Crystal, Space group, Case, Functional, Remark, Result, measured
tetragonal Cl8 Nb1 Ta1, #89, -, PBEsol, -, density ρ 3.275 g/cm³; avg. NN distance rNN 2.514 Å; cell parameter along the c axis 5.716 Å; average of the 5 shortest interatomic distances from the Cl site 2.827 Å, -
tetragonal Al6 Nb1 Ta1, #123, "+1% (001) biaxial strain, out-of-plane dimension fixed", MACE-MPA-0 (machine-learned potential), -, E(ε) − E(0) 3.836 meV atom⁻¹; half-trace of the in-plane stress tensor (compression negative) 3.896 GPa, -
rhombohedral Fe1 O3 Sb1, #160, uniaxial [0001] strain of -1.5%, PBE, -, magnetic moment per atom 0.0 μB per atom, -
Mo1 Se2, -, "isolated sheet, uniaxial ε = +1% along the shortest lattice translation", SCAN, -, electron affinity χ 4.0 eV, -
monoclinic Ge1 Si1 Ti1, #12, "biaxial ε∥ = +2.4%, (001) plane", LDA, -, mean atomic volume 15 Å³/atom, -
rhombohedral Co1 Rh1, #166, "-3% (11-20) biaxial strain, out-of-plane dimension fixed", PBEsol, -, magnetic moment per atom 0.8 μB per atom, -
TaN, P-62m, -, PBEsol, -, mean atomic volume 11 Å³/atom, volume 11.34 Å³/atom (diffraction)
low cristobalite (SiO2), -, -, AM05, -, theoretical bandgap 5.8 eV, "SiO2 (quartz, P3121): band gap 9.0 eV (approximate)"
soda niter (NaNO3), -, "biaxial ε∥ = +1.2%, (0001) plane", PBE+D3, -, theoretical bandgap 3.0 eV, -
cubic O3 Sr1 Ti1, #221, with the lattice vectors of SrHfO3, MACE-MPA-0 (machine-learned potential), -, isotropic shear modulus μ (Hill approximation) 66.84 GPa; Young's modulus (Voigt–Reuss–Hill average) 159.9 GPa; elastic stiffness constant C11 147.7 GPa; elastic stiffness constant C12 57.73 GPa; elastic stiffness constant C44 87.14 GPa; Hill-averaged Poisson ratio 0.196, "O3 Sr1 Ti1 (perovskite, Pm-3m): shear modulus 117 GPa (isotropic aggregate); unstrained O3 Sr1 Ti1 (Pm-3m): Young's modulus 267 GPa, C11 318 GPa (single crystal), C44 124 GPa (single crystal), Poisson's ratio 0.23; unstrained O3 Sr1 Ti1 (cubic perovskite, Pm-3m): C12 102.5 GPa (single crystal, 295 K)"
monoclinic Pt1 S2 Se2 Zr1, #10, -, optB88-vdW, -, E_form -1.0 eV per atom, -
ZrTa3Si4, Pmm2, -, PBEsol, -, mean atomic volume 16 Å³/atom, -
trigonal O5 Pb2 Sn1 Zn1, #156, "biaxial ε∥ = -0.8%, (0001) plane", LDA, -, theoretical bandgap 0.0 eV, -
orthorhombic Nb1 O6 Sb1 Sn2, #38, -, PBEsol, -, theoretical bandgap 1.2 eV, -
Li2O, Fm-3m, +1% biaxial strain in the (111) plane, rigid-ion Morse (force field), -, lowest ω_opt(Γ) (< 0 if imaginary) 469.8 cm⁻¹, -
Cd2Hg2S2TeSe, Pm, +2.4% uniaxial strain along [001], Stillinger-Weber (force field), -, E(ε) − E(0) 3.358 meV atom⁻¹; tension-positive uniaxial stress 1.628 GPa, -
LiNbO3-type MgSiO3, -, uniaxial [0001] strain of -3%, PBE, -, ε(0) 14, "unstrained MgSiO3 (enstatite, Pbca): static permittivity 8 (typical rounded value, at MHz to GHz)"
rhombohedral Al7 Au3 Gd1, #167, -, PBE+U, -, E_form -0.5 eV per atom, -
orthorhombic Ba1 O6 Sr1 Zr2, #25, -, PW91, -, effective mass of electrons 0.57 m_e, -
trigonal Al1 In1 N2, #156, with the lattice vectors of AlGaN2, MACE-MPA-0+D3(BJ) (machine-learned potential), -, K0 293 GPa, -
monoclinic Ge1 O4 Si1, #14, -, HSE06@PBE, -, theoretical smallest direct gap 4.964 eV, -
orthorhombic Ni1 Si4 Ti3, #25, at a pressure of 4 GPa, PBE, -, a 3.619 Å; lattice constant b 6.800 Å; cell parameter along the c axis 4.512 Å; density ρ 4.705 g/cm³; avg. NN distance rNN 2.450 Å; shortest Ti nearest-neighbour distance 2.502 Å, -
NbCo2, Fd-3m, -, PBEsol, -, mean atomic volume 12 Å³/atom, volume 12.95 Å³/atom (diffraction)
trigonal S2 Se3 Te1 Zn6, #156, sheared by +4.5% between the [0001] and [1-100] axes, PBEsol, doubtful: the gap is so narrow that the bands may be inverted, effective mass of electrons 0.11 m_e, -